Computed values

Compound; Symmetry; System; Theory; Remark; Result; expt.
V3W; Fm-3m; -; BEEF-vdW; -; density of states within about 0.4 eV of the Fermi level 1.389 states/eV per atom; -
CoHf5Ru4; P4/mmm; (101) surface plane, 9.4 Å thick; DFT (PBEsol); -; work function 3.70 eV; -
AgAl2Cu2; P4/mbm; (100) surface plane, 10.7 Å thick; hybrid DFT (HSE06); -; computed band gap 0.00 eV; -
PbNbF6; Fm-3m; (110) surface, 9.4 Å film; hybrid DFT (HSE06); doubtful: a missing or small moment may come from starting with too little spin, or none; computed band gap 0.00 eV; -
Al3As5Ga3N; Pm; V_{As}^{×} (site 4 of 5), 24-atom host supercell; DFT (PBEsol); -; density of states within about 0.4 eV of the Fermi level 0.126 states/eV per atom; -
C3Hf4S; R-3m; C_{S}^{×}, pure-element reservoirs, 32-atom supercell; SevenNet-0 (machine-learned potential); -; formation energy 2.52 eV; -
CuTiW; P4/nmm; -; hybrid DFT (HSE06); doubtful: it includes the strain energy of another functional's geometry; formation energy -0.10 eV/atom; -
RuSnTiV; F-43m; (110) surface plane, 11.1 Å thick; vdW-DF-cx; -; magnetic moment 0.70 μB/atom; -
cerium fluorosulfide (CeSF); P4/nmm; -; DFT (r2SCAN); -; volume 18.4 Å³/atom; volume 18.58 Å³/atom (diffraction)
HfIr2Zn; Fm-3m; (110) surface, 11.0 Å film; DFT (PBEsol); -; surface energy 2.32 J/m2; -
BiPtSe; Pmn2_1; -; DFT (r2SCAN); -; "lattice constant a 4.148 Å; lattice constant b 5.314 Å; lattice constant c 6.502 Å; density 11.19 g/cm³; mean distance to the nearest neighbour 2.643 Å; mean distance from Bi to its 4 nearest neighbours 2.768 Å"; -
NiTiZr2; P4mm; (110) surface plane, 8.7 Å thick; AM05; -; surface energy 1.92 J/m2; -
HfPt3S8; C2/m; -; DFT (r2SCAN); doubtful: differences from other cells or methods may come from unequal k-meshes, smearings or other settings; electron effective mass 0.40 m_e; -
CoRh4V4; I4/mmm; (001) surface plane, 3.6 Å thick; DFT (PBEsol); -; density of states within about 0.2 eV of the Fermi level 1.435 states/eV per atom; -
CuGaU; P6_3/mmc; (10-10) surface plane, 4.0 Å thick; DFT (PBEsol); -; "density of states within about 0.2 eV of the Fermi level 1.859 states/eV per atom; spin polarisation near the Fermi level 36.82 %; largest spin moment on one atom 2.168 μB"; -
CdS2Se3Zn4; Imm2; -; hybrid DFT (HSE06); -; formation energy -0.87 eV/atom; -